First-principles data

PbTe in Fm-3m
functional: PET-MAD-S 1.6 (machine-learned potential)
B0: 38 GPa
experiment: bulk modulus = 39.8 GPa

cubic ScN
functional: DFT-LDA
B0: 224 GPa
experiment: bulk modulus = 221 GPa (powder, synchrotron XRD in a diamond anvil cell to 53.9 GPa)

CoPd3Si8 in Pmmm
functional: MACE-MPA-0 (machine-learned potential)
B0: 139 GPa

HfSi5N8 in I-4
functional: PET-MAD-S 1.6 (machine-learned potential)
B0: 239 GPa

AgZn in P4/mmm, Cmmm symmetry prior to relaxation
functional: GGA-PBEsol
B0: 115 GPa

gamma-TiAl in P4/mmm
functional: EAM (force field)
B0: 70 GPa
experiment: TiAl (γ, P4/mmm): bulk modulus = 111 GPa

ScH2F in P4/mmm
functional: GGA-PBE
B0: 55 GPa

rock-salt CrN in Fm-3m
functional: GGA-PBEsol
remark: not the ground state
B0: 220 GPa
experiment: bulk modulus = 257 GPa (powder, 300 K, synchrotron X-ray diffraction in a large-volume press)